Computed values

Calculations on the (111) face of cesium zirconium iodide in Fm-3m, no. 225 (20.0 Å film) with HSE06@PBE yield a calculated smallest direct gap of 3.122 eV.
With HSE06@PBE, we obtain for the (11-20) face of ordered GaP0.5As0.5 in P3m1, no. 156 (3.9 Å film) a calculated smallest direct gap of 2.582 eV. Experimentally, GaP0.5As0.5 (alloy, F-43m) has a smallest direct gap of 2.04 eV (polycrystal, 1e+17 carriers per cm³, 300 K, electroreflectance).
With PBE+D3(BJ), we obtain for ordered NaBr0.5Cl0.5 in P4/mmm, no. 123 a calculated smallest direct gap of 4.637 eV.
With PBE, we obtain for the (11-20) surface of HfSiC2 in R3m (8.2 Å film) a calculated smallest direct gap of 0.895 eV.
Calculations on α-quartz silica in P3221, no. 154 with PBE+D4 yield a calculated smallest direct gap of 6.607 eV. In experiments on SiO2 (P42/mnm), the optical gap is 8.75 eV (single crystal, 290 K, optical absorption threshold).
Calculations on the (11-20) face of 2H-zinc sulphide (3.8 Å film) with r2SCAN+rVV10 yield a calculated smallest direct gap of 3.611 eV. In experiments on bulk ZnS (2H, P63mc), the band gap is 3.91 eV (2 K, gap at Gamma).
Calculations on the (11-20) face of ordered Mg0.5Zn0.5Se in P3m1, no. 156 (6.2 Å film) with PW91 yield a calculated smallest direct gap of 2.453 eV.
Calculations on the (11-20) face of MgS2 in R-3m, no. 166 (21.9 Å film) with PBEsol yield a calculated smallest direct gap of 1.100 eV.